compound, symmetry, system, theory, remark, result, lab value
SrCa2Zn2Si2, #166, "(11-20) facet, film 6.3 angstroms in thickness", DFT (PBEsol), -, specific surface energy 0.95 J/m², -
Ta5Ti2C7, #166, -, PET-OMat-S (machine-learned potential), -, bulk modulus B 297 GPa, -
MoVS3Te, P-6m2, "neutral S vacancy (site 3 of 3), 36-atom cell, from the pure elements", r2SCAN+D3(BJ), -, E_form 1.58 eV, -
LuYO4, -, "(010) film, about 7 Å thick (on the ordered crystal's own axes), with La for the outermost Lu", HSE06 hybrid DFT, -, electron affinity (EA) 0.96 eV, -
Pd6Au5Al, #71, "neutral palladium vacancy (next to 2 Al, 6 Au and 5 Pd), periodic cell with 24 atoms", DFT (PBEsol), doubtful: it relaxed to a cell whose proportions differ from the given one's by over 8%, density of states within about 0.4 eV of the Fermi energy 0.481 states/eV per atom, -
AuAl, #63, "substitutional indium on the aluminum site, 1/12 substitution", vdW-DF-C09, doubtful: it includes the strain energy of another functional's geometry, energy of substitution 0.60 eV, -
LaLuRh5B4, #42, -, DFT (PBEsol), -, ΔH_f -0.70 eV/atom, -
Hf4S, #13, "(001) facet, film 5.7 angstroms in thickness", DFT-LDA, -, workfunction 3.57 eV, -
Bi2O2BrI, #99, "two-dimensional crystal, 1L nanosheet", r2SCAN+D3(BJ), -, computed electronic band gap 1.90 eV, "bulk Bi2O2BrI (alloy, P4/nmm): band gap 1.81 eV (diffuse-reflectance absorption edge)"
A15 Mo3Ge, -, "substitutional iron on the molybdenum site, 1/24 substitution", r2SCAN meta-GGA, -, density of states within about 0.4 eV of the Fermi energy 0.502 states/eV per atom; spin polarization around the Fermi energy 1.65 %; M_tot per cell 2.857 Bohr magnetons; maximum local spin moment 2.775 Bohr magnetons, -
Y2AgSe, Cmcm, "(001) surface, 8.3 Å film", HSE06 hybrid DFT, -, computed electronic band gap 0.00 eV, -
stannite Cu2HgGeS4, I-42m, -, DFT (PBEsol), -, R at 589 nm 30.89 %; real part of the complex refractive index at 589 nm 3.020; extinction coefficient at 589 nm 1.149; real part of the complex refractive index at 193 nm 2.194; extinction coefficient at 193 nm 1.739; photon energy at which the absorption coefficient reaches 10 μm⁻¹ 1.407 eV, -